Simulation summary

1. C16H11BrO (space group P21/c, #14), at 1.5 gigapascals: HSE06+D3 longest Br bond length in the first coordination shell 1.919 Å, ΔV/V -9.810 %
2. CuSrSeF (space group P4/nmm, #129), -1.5% equibiaxial strain in (001): PBEsol cell volume per atom 17.4 Å³/atom [observed: unstrained CuSrSeF (P4/nmm): volume 18.25 Å³/atom (diffraction)]